First-principles data

Calculations on ordered AlTe0.5Se0.5 (space group P6_3mc, #186) with rev-vdW-DF2 (remark: without LO-TO splitting) yield a highest zone-center phonon frequency of 435 cm⁻¹.
With mBJ, we obtain for LiScH2F2 (space group R3m, #160) (remark: doubtful) a hole mass (harmonic mean over directions) of 2.748 m_e.
With vdW-DF-cx, we obtain for bcc W a volume of 16 Å³ per atom. As measured, it has a volume of 15.85 Å³/atom (diffraction).
Calculations on Al9Co2Gd (space group P6/mmm, #191) with PBE+U yield a largest spin moment on one atom of 7.000 μB.
With GGA-PBEsol, we obtain for AlCuAgNi (space group F-43m, #216) a volume of 13 Å³ per atom.
With PET-OMAD-S+D3(BJ) (machine-learned potential), we obtain for ScSbSeTe2 (space group P2_1/m, #11) a volume of 27 Å³ per atom.
Calculations on MgSO4 (space group Cmcm) (+3.6% shear strain between [010] and [100]) with PBE+D3 yield a calculated band gap of 5.6 eV.
With rev-vdW-DF2, we obtain for CsCl-type AlSc a volume of 19 Å³ per atom.
Calculations on Al6Fe5VLu (space group Imm2, #44) with GGA-PBE yield a calculated gap between filled and empty bands at the mesh's k-points, which can be wider than the band gap (0 if under 0.1 eV) of 0.00 eV.
With GGA-PBEsol, we obtain for rutile VO2 (space group P42/mnm) a density of states within about 0.2 eV of the Fermi level of 0.481 states/eV per atom, a spin polarisation near the Fermi level of 91.54 % and a largest spin moment on one atom of 1.004 μB.
Calculations on Ag6SnSb (space group Pmm2) (+1% biaxial strain in the (001) plane) with GGA-PBE (remark: doubtful) yield an energy relative to the unstrained cell of 1.237 meV/atom.
Calculations on ZrLi2SeO6 (space group R-3, #148) (at the lattice parameters of Li2ZrTeO6) with HSE06@PBE yield a calculated smallest direct gap of 3.844 eV.